Computed values

Task: estimate the r²SCAN result for hexagonal perovskite rubidium nickel chloride (+1% axial strain in the [0001] direction).
Answer: lattice constant a 6.958 Å, unit-cell edge length c 5.943 Å, mass per unit volume 3.339 g/cm³, mean NN distance 2.620 Å, shortest Ni–X distance (X in the first shell) 2.405 Å and longest Ni bond length in the first coordination shell 2.405 Å
When unstrained RbNiCl3 (P63/mmc) is measured, a = 6.93, c = 5.89 Å (20 K, indexing of a neutron Laue pattern).

Task: estimate the GGA-PBE result for lanthanum hexaboride (Pm-3m) (+3% shear, axes [110] and [001]).
Answer: mean density of states in a window of roughly ±0.2 eV centred on E_F 0.139 states/eV per atom, strain energy per atom 2.723 meV/atom and shear stress 2.744 GPa

Q: What does GGA-PBE give for intermetallic CoPtAl2 (P2/m) (+1.5% shear, axes [100] and [010])?
A: The mean density of states in a window of roughly ±0.4 eV centred on E_F is 0.426 states/eV per atom.

Q: What does GGA-PBEsol give for NaH (Fm-3m)?
A: The average volume per atom is 13.8 A^3/atom.
Measurements on it find a volume of 14.53 Å³/atom (diffraction).

Q: What does LDA give for ordered YGa0.5Al1.5N3 (P3m1) (remark: doubtful)?
A: The static k value is 43.0.

Task: estimate the PBE+D3(BJ) result for OSb2Se2 (P4/nmm) (-3% axial strain in the [100] direction).
Answer: unit-cell edge length c 14.12 Å, mass per unit volume 6.367 g/cm³, mean NN distance 2.499 Å, shortest O–X distance (X in the first shell) 2.281 Å, longest O bond length in the first coordination shell 2.345 Å and mean strain normal to the load axis 1.339 %

Task: estimate the GGA-PBEsol result for Hf2ZrTiO8 (Pm) (+4.5% biaxial strain in the (010) plane, other dimensions held).
Answer: average in-plane stress (tensile positive) 14.91 GPa

Task: estimate the PBE+SOC result for lead metasilicate (Pm-3m) ((111) biaxial strain, ε_∥ = +1.6%, ε_⊥ = 0).
Answer: reciprocal of the direction-averaged inverse hole effective mass 0.502 m₀